Simulation summary

Sr2TiSnO6 [P4/mmm] / DFT-PBE / V/N 13.0 A^3/atom
Ba4MoCr3O12 [I4/mmm] / PBE+U / a-axis length 8.065 Å / unit-cell parameter c 8.046 Å
ordered Ge0.5Si0.5O2 [#109], +1.5% [001] uniaxial strain / DFT-PBEsol / V/N 8.7 A^3/atom
TiWN2 [#166], pressure: 1.5 GPa / DFT-PBE / electronic DOS in a window of about ±0.2 eV centered on the Fermi energy 0.512 states/eV per atom / average v_F 6.146 10⁵ m/s
TlAu3S2 [#12] / HSE06@PBE / calculated E_g 1.36 eV
SnGe3Si2N8 [#6], (001) biaxial strain, ε = -1.6% / CHGNet 0.3.0 (machine-learned potential) / V/N 12.6 A^3/atom
ordered Sn0.5Si0.5O2 [#9], -1.5% strain along [100], no Poisson relaxation / DFT-PBE / electron effective mass 0.76 m_e
K3CrF7 [#127], +3% [100] uniaxial strain / SevenNet-l3i5 (machine-learned potential) / V/N 17.2 A^3/atom
ScSr2NbO6 [#123] / DFT-PBEsol / V/N 13.1 A^3/atom
BaHfTi2O7 [Imma], at 12 GPa / DFT-r2SCAN (remark: doubtful: the result may have an error that comes from the set-up or the analysis) / electron effective mass 0.92 m_e
AgCuCl2 [#166], pressure: 8 GPa / DFT-PBEsol / a-axis length 3.390 Å / unit-cell parameter c 19.33 Å / density 6.275 g/cm³ / mean distance to the closest neighbouring atom 2.475 Å / shortest center-to-vertex distance in the Cu coordination polyhedron 2.411 Å / distance from Cu to its farthest first-shell neighbor 2.411 Å
ZrTa2NbN4 [P2/m] / PW91 / V/N 11.2 A^3/atom
IrSe2 (iridium(IV) selenide) [#164] / rev-vdW-DF2 / V/N 20.2 A^3/atom; vs observed: IrSe2 (Pnma): volume = 19.35 Å³/atom (diffraction)
La2PbS4 [#122], (110) biaxial strain, ε = -1.6% / DFT-PBEsol / V/N 22.9 A^3/atom
cubic zirconium oxide [#225] / DFT-HSE06 / calculated lowest direct band-gap energy E_dir 5.349 eV; vs observed: ZrO2 (monoclinic, P21/c): smallest direct gap = 5.3 eV (electron energy loss spectroscopy)
Ga4Al3As6Sb [#119] / PBE+D3 / electron effective mass 0.05 m_e
ordered InSe0.5S0.5 [#164], (0001) biaxial strain, ε = -4.5% / PBE+D3(BJ) (remark: without LO-TO splitting) / maximum zone-center phonon frequency (no LO-TO splitting) 302 cm⁻¹
PdFe [#221] / DFT-PBEsol (remark: not the ground state) / total magnetic moment per atom 1.69 μB/atom; vs observed: Fe0.5Pd0.5 (alloy, Fm-3m): saturation moment per atom = 1.586 μB
rock-salt zirconium(III) nitride / DFT (LDA) / electronic DOS in a window of about ±0.2 eV centered on the Fermi energy 0.316 states/eV per atom / average v_F 10.68 10⁵ m/s / G_VRH 167.4 GPa / Young's modulus E in the Hill approximation 418.6 GPa / elastic constant C11 619.7 GPa / elastic constant C12 109.7 GPa; vs observed: shear modulus = 157 GPa (cubic rocksalt), Young's modulus = 510 GPa (fcc), C11 = 471 GPa (rock salt), C12 = 88 GPa (295 K, neutron scattering)
Ta2NbC3 [#187], -3% [0001] uniaxial strain / optB88-vdW / calculated E_g 0.00 eV
CuZnSSe [P3m1] / DFT-PBE / electronic DOS in a window of about ±0.2 eV centered on the Fermi energy 0.485 states/eV per atom / average v_F 3.853 10⁵ m/s
Cu2InAlO4 [#164] / DFT-PBEsol / G_VRH 47.94 GPa / Young's modulus E in the Hill approximation 130.1 GPa / elastic constant C11 199.1 GPa / elastic constant C12 85.62 GPa / elastic constant C13 111.3 GPa
monoclinic nickel tungsten oxide, (100) biaxial strain, ε = -3% / PET-OMat-S (machine-learned potential) / V/N 10.9 A^3/atom; vs observed: unstrained NiWO4 (P2/c): volume = 10.65 Å³/atom (diffraction)
GeBiSbSe4 [R3m], -0.75% biaxial strain in the (0001) plane / PET-OMat-S (machine-learned potential) (remark: doubtful: it relaxed to a cell whose proportions differ from the given one's by over 8%) / V/N 25.8 A^3/atom